First-principles data

When tetragonal MgIrGa intermetallic (I4mm, tetragonal) is calculated with DFT (PBEsol) (remark: doubtful: differences from other cells or methods may come from unequal k-meshes, smearings or other settings), the lowest zone-center optical phonon frequency (negative if imaginary) is 167.7 cm-1.
We ran DFT (PBEsol) on NaIrS2 (P-3m1) and found that its mh* (harmonic average over directions) is 0.885 m₀, its GH is 40.49 GPa, its aggregate Young's modulus Y (VRH) is 103.7 GPa, its c11 is 178.8 GPa and its c12 is 62.24 GPa.
When cubic MnCu4In intermetallic (F-43m, cubic) is calculated with r²SCAN+rVV10, the V/N is 13.6 A^3/atom.
We ran DFT (r2SCAN) on CuInSb (P4/nmm) and found that its 300 K lattice-scattering resistivity in the basal plane is 9.975 μΩ·cm, its phonon-limited electrical resistivity ρc at room temperature is 13.39 μΩ·cm, its electron-phonon coupling parameter is 0.461 and its 300 K electron mean free path is 10.80 nm.
When CaLuGaSi (Amm2) (on the lattice of CaLaGaSi) is calculated with DFT (r2SCAN), the DOS within ~0.2 eV of EF is 0.583 states/eV per atom, the direction-averaged Drude plasma frequency is 2.685 eV and the mean ρ0 × λ over crystal directions is 23.86 10⁻¹⁶ Ω m².
When hexagonal Cs3BS3 (P6_3/m, hexagonal) is calculated with r²SCAN+D3(BJ), the mh* (harmonic average over directions) is 2.863 m₀.
When In5As4Sb (Imm2) is calculated with HISS, the calculated band gap is 0.54 eV.
We ran PET-OMAD-S (machine-learned potential) on CuAu-ordered CuInTe2 (P-4m2) (remark: without LO-TO splitting) and found that its highest phonon wavenumber at q = 0 (without LO–TO splitting) is 176 cm-1.
When orthorhombic lutetium(III) sulfide (Fddd, orthorhombic) (on the lattice of Y2S3) is calculated with DFT (PBEsol), the calculated minimum vertical band gap is 1.761 eV.
When tetragonal CoNi5Al2 intermetallic (I4/mmm, tetragonal) is calculated with r²SCAN+rVV10, the E_form is -0.36 eV/atom.
When monoclinic ordered LaSn0.25Ge0.75 (Cm, monoclinic) is calculated with DFT (r2SCAN), the lattice parameter along the a axis is 9.405 Å, the length of lattice vector b is 8.412 Å, the unit-cell parameter c is 6.216 Å, the ρ_calc is 6.513 g/cc, the average nearest-neighbor distance ⟨dNN⟩ is 2.976 Å and the β (conventional cell) is 112.3 degrees.
We ran DFT (PBEsol) on orthorhombic La2InGa3Al4 intermetallic (Amm2, orthorhombic) (remark: without LO-TO splitting) and found that its highest phonon wavenumber at q = 0 (without LO–TO splitting) is 293 cm-1.
When monoclinic sulfurous dichloride (P2_1/m, monoclinic) (at 4 GPa) is calculated with rVV10, the lowest zone-center optical phonon frequency (negative if imaginary) is 68.75 cm-1.
We ran HISS+SOC on NbAlN2 (P3m1) and found that its DOS within ~0.2 eV of EF is 0.372 states/eV per atom and its mean Fermi velocity ⟨vF⟩ is 3.094 10⁵ m/s.
When orthorhombic V3Ag intermetallic (Cmmm, orthorhombic) is calculated with hybrid DFT (HSE06), the DOS within ~0.2 eV of EF is 0.613 states/eV per atom and the mean Fermi velocity ⟨vF⟩ is 5.026 10⁵ m/s.
We ran PBE0 on trigonal Na2Mg2Si2O7 (P-31m, trigonal) and found that its calculated minimum vertical band gap is 6.611 eV.
When tetragonal ordered BeS0.5Se0.5 (I-42d, tetragonal) (at 10 GPa) is calculated with DD-r²SCANH, the calculated band gap is 3.99 eV.
When triclinic ordered GaSe0.75S1.25 (P1, triclinic) is calculated with DD-RSH-CAM, the calculated band gap is 2.19 eV.
We ran rev-vdW-DF2 on tetragonal B4P2AsSb (P-4m2, tetragonal) (remark: without LO-TO splitting) and found that its highest phonon wavenumber at q = 0 (without LO–TO splitting) is 729 cm-1.
We ran DFT (PBEsol) on rhombohedral Cd4N2BrI (R-3m, rhombohedral) and found that its bulk elastic modulus is 75 GPa.
When ZnSiO3 (C2/c) is measured, the volume is 11.05 Å³/atom (diffraction). When orthorhombic zinc metasilicate (Amm2, orthorhombic) is calculated with hybrid DFT (HSE06), the V/N is 13.1 A^3/atom.
When WSe2 (P63/mmc) at ambient pressure is measured, the smallest direct gap is 1.62 eV (spectroscopic ellipsometry). We ran GFN1-xTB (tight binding) on 2H-WSe2 (P63/mmc) (at 0.5 GPa) and found that its calculated minimum vertical band gap is 1.991 eV.
We ran DFT (r2SCAN) on tetragonal calcium gold magnesium silicide CaAuMgSi2 (I-4m2, tetragonal) and found that its lowest zone-center optical phonon frequency (negative if imaginary) is 97.57 cm-1.
We ran rVV10 on rhombohedral NbBSe (R-3m, rhombohedral) and found that its DOS within ~0.2 eV of EF is 0.247 states/eV per atom.
We ran DFT (LDA) on ZrNiAuAl (P-3m1) and found that its E_form is -0.66 eV/atom.
When orthorhombic RhIrNi2Al4 intermetallic (Pmm2, orthorhombic) is calculated with MS-B86bl, the E_form is -0.87 eV/atom.
We ran hybrid DFT (HSE06) on AgAl4 (R-3m) (-1% uniaxial strain along [11-20]) and found that its calculated band gap is 0.00 eV.
When rhombohedral titanium nitride Ti3N2 (R3m, rhombohedral) (on the lattice of Hf3N2) is calculated with AM05, the DOS within ~0.2 eV of EF is 0.882 states/eV per atom.
When rhombohedral CsClF6 (R-3, rhombohedral) (-0.8% biaxial strain in the (0001) plane) is calculated with TASK, the calculated band gap is 3.98 eV.
We ran r²SCAN+D3(BJ) on SbAsTe2Se (Cm) and found that its mean nearest-neighbor distance dNN(Te) is 2.774 Å and its mean nearest-neighbor distance dNN(Se) is 2.577 Å.
We ran rVV10 on monoclinic MoO2I2 (Cc, monoclinic) (on the lattice of MoO2Br2) and found that its lowest zone-center optical phonon frequency (negative if imaginary) is 49.37 cm-1.
When tetragonal yttrium rhenium gallium carbide YRe2Ga2C (P4/mmm, tetragonal) (on the lattice of YMn2Ga2C) is calculated with DFT (r2SCAN), the lowest zone-center optical phonon frequency (negative if imaginary) is 84.76 cm-1.